Calculated properties

PBEsol run on AlB2-type TiB2 (space group P6/mmm) finished: density of states within about 0.2 eV of the Fermi level = 0.125 states/eV per atom, shear modulus (Hill average) = 269.6 GPa, Young's modulus (Hill average) = 604.2 GPa, elastic constant C11 = 675.9 GPa, elastic constant C12 = 71.19 GPa, elastic constant C13 = 110.8 GPa; vs measured: shear modulus = 259 GPa (ceramic, extrapolated to zero porosity), Young's modulus = 551 GPa (298 K), C11 = 654.4 GPa (single crystal, 300 K), C12 = 48.98 GPa (single crystal, 300 K), C13 = 95.25 GPa (single crystal, 300 K)
PBEsol run on fcc Sr finished: volume = 52 Å³/atom; vs measured: volume = 56.32 Å³/atom (diffraction)
PBE+D3(BJ) run on MgO (space group Fm-3m), at 9 GPa finished: volume = 9 Å³/atom; vs measured: MgO (Fm-3m) at ambient pressure: volume = 9.35 Å³/atom (300 K, diffraction)
PET-MAD-S 1.6 (machine-learned potential) run on WSiC2 (space group #156) finished: volume = 11 Å³/atom